- FeMnTi2 (Fm-3m, cubic): PBEsol calculated band gap 0.00 eV
- C4HfZr5 (C2/m, monoclinic), (100) surface plane, 20.8 Å thick: HSE06 calculated band gap 0.00 eV
- Ge5Si (P21/m, monoclinic): HISS calculated band gap 1.14 eV
- Na3AsS4 (Pmn21): AM05 calculated band gap 2.04 eV
- Co3V, (0001)-oriented film, ~14 Å thick, outermost Co replaced by Ru: optB88-vdW calculated band gap 0.00 eV
- Al3CoCuRh (Amm2, orthorhombic), (010) surface plane, 10.4 Å thick: LDA calculated band gap 0.00 eV
- KRuO3 (P21/c): HSE06 calculated band gap 2.34 eV
- cubic BaF2 (Fm-3m): r2SCAN calculated band gap 7.41 eV [measured: band gap 10.6 eV (probably a direct gap, at 298 K, by two-photon absorption)]
- C2TiZr2 (C2/m, monoclinic), (010) surface plane, 9.3 Å thick: HSE12s calculated band gap 0.00 eV
- Au3LaSr (Cmcm, orthorhombic), (001) surface plane, 6.9 Å thick: HSE06 calculated band gap 0.00 eV
- As2OS2 (P1): GW (G0W0 from PBEsol) calculated band gap 1.98 eV
- Mn3IrSi (P213), (001) surface, 12.5 Å film: PBEsol (remark: doubtful) calculated band gap 0.00 eV
- I2PdSe (P-1, triclinic), (010) surface plane, 19.0 Å thick: MGGAC calculated band gap 0.28 eV
- AuO2Rb5Te (P4/mmm, tetragonal): RS-DDH calculated band gap 3.30 eV
- Ca3Pd2Au, (110) film, about 7 Å thick, with Hg for the outermost Au: PBEsol calculated band gap 0.00 eV
- Mg5ZnGa6 (Immm), (001) surface, 12.7 Å film: HISS calculated band gap 0.00 eV